HSE06 gives the (10-11) face of hexagonal zirconium(II) oxide (5.2 Å film) an electronic DOS in a window of about ±0.2 eV centered on the Fermi energy of 0.399 states/eV per atom.
HSE06 gives the Ti_Hf defect (site 2 of 2) in ordered Sr0.75Ca0.25HfO3 in Pm (1 in 8) a calculated largest energy gap near the Fermi level of 4.880 eV and a calculated gap between the highest occupied and lowest unoccupied levels of 4.880 eV.
r2SCAN gives the neutral O_i defect in TiW2 in I4/mmm (27-atom cell) an electronic DOS in a window of about ±0.4 eV centered on the Fermi energy of 0.737 states/eV per atom.
HISS gives the Cr_W defect in WZn6 in Fm-3m (1 in 4) a spin polarization near E_F of -50.51 % and a maximum local spin moment of 3.733 μB.
PBEsol gives the Hf_Sr defect in BaSr2Pd in Cmcm (1 in 12) an energy of substitution of 1.5 eV.
optB88-vdW predicts that the (110) face of CaYAuSn in F-43m (10.3 Å film) (remark: doubtful: it includes the strain energy of another functional's geometry) has a surface energy of 0.8 J m⁻².
TM predicts that the (100) face of ThAsS in P4/nmm (7.9 Å film) (remark: doubtful: it includes the strain energy of another functional's geometry) has a surface energy of 1.1 J m⁻².
rMS-RPBEl predicts that a sheet of ZrV2SnSe8 in C2 (2 layers) has a valence band maximum below the vacuum level of 5.5 eV.
HSE06 gives the neutral Mg_i defect in MgFe2P2O8 in P1 (26-atom cell) (remark: doubtful) a calculated largest energy gap near the Fermi level of 1.821 eV.
r2SCAN predicts that MoPd6Zn in P4/mmm has an electronic DOS in a window of about ±0.4 eV centered on the Fermi energy of 0.570 states/eV per atom.
PBEsol predicts that HfAg5 in P4/mmm has a C33 of 152.2 GPa, a C44 of 64.87 GPa, a ν (Hill average) of 0.361, a polycrystalline longitudinal sound velocity of 3.818 km s⁻¹, a polycrystalline transverse sound velocity of 1.778 km s⁻¹ and a Debye temperature from elastic constants of 230.4 K.
r2SCAN gives Hf2CrN3 in Immm an average volume per atom of 11 A^3/atom.
PET-OMat-S (machine-learned potential) predicts that the neutral Al_Ga defect (site 2 of 6) in Ga3AlN3P in P3m1 (48-atom cell, from the pure elements) has a defect formation energy of -0.9 eV.
r2SCAN+rVV10 predicts that the (101) face of BaCaPb in P4/nmm (8.9 Å film) has a surface energy of 0.9 J m⁻².
r2SCAN predicts that the (110) face of Mn2FeSn in F-43m (6.3 Å film) has an electronic DOS in a window of about ±0.2 eV centered on the Fermi energy of 0.506 states/eV per atom, a spin polarization near E_F of -11.26 % and a maximum local spin moment of 4.081 μB.
SCAN+rVV10 gives the (100) face of SrCa2Ga2 in I4/mmm (14.5 Å film) an electron work function of 2.8 eV.
LDA gives the (100) surface of In3SbTe2 in Immm (6.5 Å film) (remark: doubtful: it includes the strain energy of another functional's geometry) a surface energy of 0.6 J m⁻².
AM05 predicts that the As_Sb defect (site 4 of 4) in Al3PSb2 in Pm (1 in 16) has a calculated largest energy gap near the Fermi level of 0.692 eV and a calculated gap between the highest occupied and lowest unoccupied levels of 0.692 eV.
PBEsol predicts that CaAgGe2 in P21/m has an average volume per atom of 21 A^3/atom.
r2SCAN predicts that the (110) face of Ba2CaSeO6 in Fm-3m (8.7 Å film) has an electron affinity (EA) of 3.0 eV.
MS-B86bl predicts that MgZnHfO4 in Cm has a harmonic average of the effective mass of holes over crystal directions of 1.140 mₑ and an energy relative to the composition-weighted average of Zn2HfO4 and Mg2HfO4 in their C2/m forms of 1.795 meV per atom.
r2SCAN gives the (001) face of Sr3Si2As4 in C2/c (12.4 Å film) an electron affinity (EA) of 3.0 eV.
r2SCAN gives La2PtSe in P63/mmc an electronic DOS in a window of about ±0.2 eV centered on the Fermi energy of 0.473 states/eV per atom.
r2SCAN gives L12 Fe3Ga in Pm-3m an electronic DOS in a window of about ±0.4 eV centered on the Fermi energy of 0.452 states/eV per atom, a spin polarization near E_F of -45.62 % and a maximum local spin moment of 2.594 μB. In the lab, Fe3Ga (Fm-3m) shows an ordered moment of 2.5 μB (for Fe).